{"compound": "ilmenite-type SnTiO3", "space_group": "R-3", "method": "DD-r²SCANH", "calculated band gap Eg [eV]": 2.4, "lab value": "band gap = 1.82 eV (powder, diffuse reflectance)"}
{"compound": "Zr₃BN", "space_group": "R3̄", "system": "in the Zr₃CN lattice", "method": "HSE06", "calculated band gap Eg [eV]": 0.0}
{"compound": "MoW3O12", "space_group": "Pm", "system": "+1.6% biaxial strain in the (001) plane", "method": "HSE06", "remark": "doubtful: two programs disagree under PBEsol", "calculated band gap Eg [eV]": 2.2}
{"compound": "ordered AlP₀.₅As₀.₂₅Sb₀.₂₅", "space_group": "Amm2", "system": "(001) in-plane biaxial strain of +1.5%, no out-of-plane cell relaxation", "method": "N12", "calculated band gap Eg [eV]": 0.6}
{"compound": "AlInAgZr", "space_group": "Pmmm", "system": "in the ZrZnInAl lattice", "method": "PBEsol", "calculated band gap Eg [eV]": 0.0}
{"compound": "Be3HgTe4", "space_group": "P-43m", "system": "+3% biaxial strain in the (110) plane, other dimensions held", "method": "GLLB-SC", "calculated band gap Eg [eV]": 1.5}
{"compound": "β-manganese monoboride", "system": "biaxially strained by +1% in the (100) plane", "method": "TM", "calculated band gap Eg [eV]": 0.0, "lab value": "unstrained MnB (Pnma): band gap = 0 eV (a metal, no gap)"}
{"compound": "wurtzite cadmium sulfide", "space_group": "P6₃mc", "system": "+1.5% strain along [11̄00], no Poisson relaxation", "method": "PBEsol+D3(BJ)+SOC", "calculated band gap Eg [eV]": 1.0, "lab value": "unstrained CdS (P63mc): band gap = 2.42 eV (bulk)"}